First-principles data

According to r2SCAN+U, monoclinic WO2 has a highest magnetic moment on any atom of 0.70 μB, a net magnetization of 0.00 T and an energy of the lowest non-ferromagnetic order relative to the ferromagnetic state of -225 meV per magnetic atom.
According to r2SCAN+rVV10, ordered HgTaSe0.5S1.5 (space group #7) (remark: the magnetic order is undecided) has a highest magnetic moment on any atom of 0.09 μB, a net magnetization of 0.02 T, an absolute value of the spin polarization at EF of 16 % and an energy of the lowest non-ferromagnetic order relative to the ferromagnetic state of 0.0 meV per magnetic atom.
At the r2SCAN level, VPtSi (space group #62) shows a highest magnetic moment on any atom of 1.94 μB, a net magnetization of 0.00 T and an energy of the lowest non-ferromagnetic order relative to the ferromagnetic state of -196 meV per magnetic atom.
According to r2SCAN+U, LiNi2CrO4 (space group #69) has a highest magnetic moment on any atom of 2.45 μB, a net magnetization of 0.00 T and an energy of the lowest non-ferromagnetic order relative to the ferromagnetic state of -90 meV per magnetic atom.
At the r2SCAN+rVV10 level, Cu4SeCl4 (space group I-4) (remark: the magnetic order is undecided) shows a highest magnetic moment on any atom of 0.19 μB, a net magnetization of 0.08 T, an absolute value of the spin polarization at EF of 17 % and an energy of the lowest non-ferromagnetic order relative to the ferromagnetic state of 2.5 meV per magnetic atom.
At the r2SCAN level, LaScGe (space group #139) shows a highest magnetic moment on any atom of 0.26 μB and an absolute value of the spin polarization at EF of 61 %.
At the r2SCAN+rVV10 level, La2CoBe3 (space group #25) (remark: the magnetic order is undecided) shows a highest magnetic moment on any atom of 0.82 μB, a net magnetization of 0.00 T, an absolute value of the spin polarization at EF of 0.0 % and an energy of the lowest non-ferromagnetic order relative to the ferromagnetic state of -1.2 meV per magnetic atom.
According to r2SCAN+rVV10, LuHf2Nb3In2 (space group #123) has a highest magnetic moment on any atom of 0.13 μB, a net magnetization of 0.01 T, an absolute value of the spin polarization at EF of 0.0 % and an energy of the lowest non-ferromagnetic order relative to the ferromagnetic state of 9 meV per magnetic atom.
According to r2SCAN, antiperovskite La3InO (remark: the magnetic order is undecided) has a highest magnetic moment on any atom of 0.02 μB, a net magnetization of 0.02 T, an absolute value of the spin polarization at EF of 6 % and an energy of the lowest non-ferromagnetic order relative to the ferromagnetic state of 1 meV per magnetic atom.
At the r2SCAN level, Nb3Hg (space group #223) (remark: the magnetic order is undecided) shows a highest magnetic moment on any atom of 0.16 μB, a net magnetization of 0.13 T, an absolute value of the spin polarization at EF of 27 % and an energy of the lowest non-ferromagnetic order relative to the ferromagnetic state of 0.8 meV per magnetic atom.
According to r2SCAN, FeRuOs4 (space group #187) has a highest magnetic moment on any atom of 2.74 μB, a net magnetization of 0.00 T, an absolute value of the spin polarization at EF of 0.0 % and an energy of the lowest non-ferromagnetic order relative to the ferromagnetic state of -158 meV per magnetic atom.
According to r2SCAN, Ti3Fe3CoAl (space group #25) (remark: the magnetic order is undecided) has a highest magnetic moment on any atom of 0.40 μB, a net magnetization of 0.01 T, an absolute value of the spin polarization at EF of 57 % and an energy of the lowest non-ferromagnetic order relative to the ferromagnetic state of 2 meV per magnetic atom.
According to r2SCAN, Nb6AlSb (space group #200) (remark: the magnetic order is undecided) has a highest magnetic moment on any atom of 0.11 μB, a net magnetization of 0.10 T, an absolute value of the spin polarization at EF of 16 % and an energy of the lowest non-ferromagnetic order relative to the ferromagnetic state of 3 meV per magnetic atom.
According to r2SCAN+rVV10, ThPaSbTe (space group #216) has a highest magnetic moment on any atom of 1.41 μB, a net magnetization of 0.00 T, an absolute value of the spin polarization at EF of 0.0 % and an energy of the lowest non-ferromagnetic order relative to the ferromagnetic state of -190.9 meV per magnetic atom.
According to r2SCAN+D4, TaSeS (space group #186) (remark: the magnetic order is undecided) has a highest magnetic moment on any atom of 0.33 μB, a net magnetization of 0.14 T, an absolute value of the spin polarization at EF of 48 % and an energy of the lowest non-ferromagnetic order relative to the ferromagnetic state of 1 meV per magnetic atom.
Experiment gives MnFeAs (Cu2Sb type, P4/nmm) an ordered moment of 3.6 μB (for Mn, M(II) site, mainly Mn). At the r2SCAN level, MnFeAs (space group #189) shows a highest magnetic moment on any atom of 3.74 μB, a net magnetization of 0.00 T, an absolute value of the spin polarization at EF of 0.0 % and an energy of the lowest non-ferromagnetic order relative to the ferromagnetic state of -5 meV per magnetic atom.
At the r2SCAN+rVV10 level, NaMn2AuP2 (space group #107) shows a highest magnetic moment on any atom of 3.61 μB, a net magnetization of 0.00 T and an energy of the lowest non-ferromagnetic order relative to the ferromagnetic state of -468 meV per magnetic atom.
At the r2SCAN level, GdCo2RhB2 (space group Cmmm) shows a highest magnetic moment on any atom of 7.04 μB, a net magnetization of 0.00 T, an absolute value of the spin polarization at EF of 0.0 % and an energy of the lowest non-ferromagnetic order relative to the ferromagnetic state of -24.5 meV per magnetic atom.
According to r2SCAN+rVV10, AcCrS3 (space group #74) has a highest magnetic moment on any atom of 2.69 μB, a net magnetization of 0.00 T and an energy of the lowest non-ferromagnetic order relative to the ferromagnetic state of -30 meV per magnetic atom.
In the lab, Ca2RuO4 (S-Pbca (insulating)) shows an ordered moment of 1.3 μB (for Ru, neutron powder diffraction). At the r2SCAN level, Ca2RuO4 (space group #64) (remark: the magnetic order is undecided) shows a highest magnetic moment on any atom of 1.10 μB, a net magnetization of 0.27 T, an absolute value of the spin polarization at EF of 100 % and an energy of the lowest non-ferromagnetic order relative to the ferromagnetic state of 1 meV per magnetic atom.
According to r2SCAN, Li2N (space group Fm-3m) has a highest magnetic moment on any atom of 0.83 μB, a net magnetization of 0.42 T, an absolute value of the spin polarization at EF of 100 % and an energy of the lowest non-ferromagnetic order relative to the ferromagnetic state of 70 meV per magnetic atom.
At the r2SCAN level, LiCa2NiN2 (space group #47) shows a highest magnetic moment on any atom of 0.47 μB, a net magnetization of 0.00 T and an energy of the lowest non-ferromagnetic order relative to the ferromagnetic state of -31 meV per magnetic atom.
According to r2SCAN, CaTc2Si2 (space group #139) has a highest magnetic moment on any atom of 0.70 μB, a net magnetization of 0.00 T, an absolute value of the spin polarization at EF of 0.0 % and an energy of the lowest non-ferromagnetic order relative to the ferromagnetic state of -6.4 meV per magnetic atom.
At the r2SCAN level, ordered SrAuGe0.5Si0.5 (space group #187) shows a highest magnetic moment on any atom of 0.09 μB, a net magnetization of 0.05 T, an absolute value of the spin polarization at EF of 54 % and an energy of the lowest non-ferromagnetic order relative to the ferromagnetic state of 9.3 meV per magnetic atom.